| crystal | symmetry | case | theory | result | measured |
|---|---|---|---|---|---|
| PbSnPF | #38 | P = 1 GPa | PBEsol | cell parameter a 3.746 Å; unit cell dimension b 3.730 Å; lattice constant c 12.46 Å; mass density 7.171 g cm⁻³; mean NN distance 2.605 Å; shortest P–X distance (X in the first shell) 2.491 Å | - |
| TiMoH | Cm | -1% uniaxial strain along [001] | PBEsol | cell parameter a 4.773 Å; unit cell dimension b 3.096 Å; lattice constant c 4.514 Å; mass density 7.263 g cm⁻³; mean NN distance 1.849 Å; shortest Ti–X distance (X in the first shell) 1.880 Å | - |
| Mn₂CoNiSb₂ | #160 | P = 12 GPa | PBEsol | cell parameter a 3.976 Å; lattice constant c 19.53 Å; mass density 8.778 g cm⁻³; mean NN distance 2.426 Å; shortest Sb–X distance (X in the first shell) 2.423 Å; distance from Sb to its farthest first-shell neighbor 2.454 Å | - |
| ordered ZrW₀.₅Mo₀.₅S₄ | #156 | +0.75% [11̄00] uniaxial strain | PBE+D3(BJ) | cell parameter a 3.351 Å; lattice constant c 24.11 Å; mass density 5.120 g cm⁻³; mean NN distance 2.484 Å; shortest S–X distance (X in the first shell) 2.442 Å; distance from S to its farthest first-shell neighbor 2.530 Å | - |
| ZrSSe | - | sheet | r2SCAN | cell parameter a 3.751 Å; unit cell dimension b 6.491 Å; mean NN distance 2.603 Å; thickness between the outermost atoms 3.181 Å | - |
| NbSn2S5Se | P3m1 | - | r2SCAN+D3(BJ) | cell parameter a 3.598 Å; lattice constant c 17.84 Å; mass density 4.731 g cm⁻³; mean NN distance 2.552 Å | - |
| Si₂C₃ | #160 | - | r2SCAN+rVV10 | cell parameter a 2.776 Å; lattice constant c 44.62 Å; mass density 3.085 g cm⁻³; mean NN distance 1.733 Å; shortest Si–X distance (X in the first shell) 1.772 Å; distance from Si to its farthest first-shell neighbor 2.365 Å | - |
| MgCo₆P₄ | #187 | +1% [0001] uniaxial strain | r2SCAN | cell parameter a 6.480 Å; lattice constant c 3.370 Å; mass density 6.800 g cm⁻³; mean NN distance 2.248 Å; shortest Mg–X distance (X in the first shell) 2.683 Å; distance from Mg to its farthest first-shell neighbor 2.804 Å | unstrained MgCo6P4 (P-6m2): a = 6.609, c = 3.38 Å (X-ray diffraction) |
| Be2Sc | Fd-3m | at 9 GPa | r2SCAN | cell parameter a 6.574 Å; mass density 2.945 g cm⁻³; mean NN distance 2.458 Å; average Sc-site bond length (16 nearest neighbors) 2.756 Å | - |
| CdZnO2 | P3m1 | +1% biaxial strain in the (0001) plane | PBE | cell parameter a 3.477 Å; lattice constant c 5.649 Å; mass density 5.889 g cm⁻³; mean NN distance 2.055 Å; shortest O–X distance (X in the first shell) 1.973 Å; distance from O to its farthest first-shell neighbor 2.240 Å | - |
| rutile-type manganese(II) fluoride | - | - | r2SCAN | cell parameter a 4.867 Å; lattice constant c 3.294 Å; mass density 3.956 g cm⁻³; mean NN distance 2.091 Å | a = 4.87, c = 3.28 Å (rutile), density 3.98 g/cm³ (single crystal) |
| α-cristobalite SiO2 | P41212 | - | PBEsol | cell parameter a 5.047 Å; lattice constant c 7.038 Å; mass density 2.226 g cm⁻³; mean NN distance 1.620 Å | a = 4.973, c = 6.927 Å (low cristobalite, from used silica brick, X-ray diffraction), density 2.3 g/cm³ (cristobalite, tetragonal) |
| Nb₃Mo₃Al₂ | #155 | - | PBEsol | cell parameter a 7.122 Å; lattice constant c 8.688 Å; mass density 8.101 g cm⁻³; mean NN distance 2.584 Å; shortest Mo–X distance (X in the first shell) 2.515 Å; distance from Mo to its farthest first-shell neighbor 3.088 Å | - |
| SnGeSi₁₂ | #160 | (0001) biaxial strain, ε = -1.5% | PBEsol | cell parameter a 3.843 Å; lattice constant c 67.69 Å; mass density 3.040 g cm⁻³; mean NN distance 2.359 Å; shortest Sn–X distance (X in the first shell) 2.486 Å; distance from Sn to its farthest first-shell neighbor 2.578 Å | - |
| Sn2GeSi | P3m1 | - | PBE | cell parameter a 4.325 Å; lattice constant c 7.115 Å; mass density 4.871 g cm⁻³; mean NN distance 2.646 Å; shortest Ge–X distance (X in the first shell) 2.664 Å; distance from Ge to its farthest first-shell neighbor 2.689 Å | - |
| Ba₂MnGe₃ | #70 | - | PBE | cell parameter a 8.804 Å; unit cell dimension b 15.26 Å; lattice constant c 20.03 Å | - |
| Au2In | Amm2 | - | PBE | cell parameter a 4.396 Å; unit cell dimension b 3.347 Å; lattice constant c 16.47 Å; mass density 13.95 g cm⁻³; mean NN distance 2.875 Å; shortest Au–X distance (X in the first shell) 2.852 Å | - |
| ordered GaAs₀.₅Sb₀.₅ | #115 | P = 2 GPa | PBEsol | cell parameter a 4.141 Å; lattice constant c 11.63 Å; mass density 5.598 g cm⁻³; mean NN distance 2.516 Å; shortest Ga–X distance (X in the first shell) 2.473 Å; distance from Ga to its farthest first-shell neighbor 2.589 Å | - |
| ordered Zr₀.₂₅Hf₀.₂₅Ti₀.₅O₂ | #2 | (001) biaxial strain, ε = -1% | PBE | cell parameter a 4.734 Å; unit cell dimension b 5.605 Å; lattice constant c 5.704 Å; mass density 5.882 g cm⁻³; mean NN distance 1.983 Å; shortest Ti–X distance (X in the first shell) 1.944 Å | - |
| CuPt-ordered InGaSb2 | R3m | -0.8% biaxial strain in the (0001) plane | PBE | cell parameter a 4.498 Å; lattice constant c 22.34 Å; mass density 5.450 g cm⁻³; mean NN distance 2.727 Å; shortest Sb–X distance (X in the first shell) 2.686 Å; distance from Sb to its farthest first-shell neighbor 2.855 Å | - |
| La4Co2InGe4 | C2/m | - | PBE | cell parameter a 16.23 Å; unit cell dimension b 4.393 Å; lattice constant c 7.397 Å; β (conventional cell) 107.3 deg | - |
| Cd₂SbBr | #156 | - | PBE+D3(BJ) | cell parameter a 4.826 Å; lattice constant c 17.93 Å; mass density 5.872 g cm⁻³; mean NN distance 2.840 Å; shortest Br–X distance (X in the first shell) 2.798 Å; distance from Br to its farthest first-shell neighbor 3.063 Å | - |
| HfZr2TiO8 | C222 | -1.6% uniaxial strain along [001] | PBEsol | cell parameter a 5.604 Å; unit cell dimension b 10.45 Å; lattice constant c 5.476 Å; mass density 5.560 g cm⁻³; mean NN distance 2.001 Å; shortest Zr–X distance (X in the first shell) 2.027 Å | - |
| BaZnAsF | #129 | - | PBE | cell parameter a 4.271 Å; lattice constant c 9.608 Å; mass density 5.620 g cm⁻³; mean NN distance 2.632 Å | a = 4.238, c = 9.528 Å (tetragonal ZrCuSiAs-type, 300 K, powder XRD) |